First-principles data

At the r2SCAN+D3(BJ) level, Sc3B5N8 (P3m1) shows a density of states N(E) averaged over approximately E_F ± 0.4 eV of 0.253 states/eV per atom.

At the GGA-PBEsol level, LuPb2VO6 (P4/mmm) shows a density of states N(E) averaged over approximately E_F ± 0.2 eV of 0.165 states/eV per atom.

According to MACE-MPA-0 (machine-learned potential), magnesium metagermanate (R32) has a volume of 10.0 Å³ per atom. Measurements on MgGeO3 (C2/c) find a volume of 10.88 Å³/atom (293 K, diffraction).

According to GGA-PBEsol, Ge5Si3 (P3m1) (uniaxial [1-100] strain of -0.8%) has a volume of 21.7 Å³ per atom.

At the GGA-PBE level, lutetium tantalate (P2/c) shows a theoretical density of 9.139 g/cm3, a mean nearest-neighbour distance of 1.982 Å, a lattice parameter a of 5.034 Å, a b of 5.772 Å, a length of lattice vector c of 5.262 Å and a conventional-cell β of 93.50 degrees. Experiment gives it a = 5.237, b = 5.424, c = 5.058 Å (M'-type fergusonite, P2/a, ceramic, P2/a setting, powder XRD, on the paper's own axes). Experiment gives LuTaO4 (phase not stated) a density of 9.75 g/cm³.

According to r²SCAN, Sr4AlNbO8 (C2/m) (remark: doubtful) has a conduction-band effective mass of 1.07 mₑ.

According to HSE, aluminum niobate (P-4m2) (keeping the ScNbO4 lattice) has a calculated lowest direct band-gap energy E_dir of 3.114 eV.

According to PET-MAD-S 1.6 (machine-learned potential), Zr2HfCN2 (I4/mmm) has a compression modulus of 210 GPa.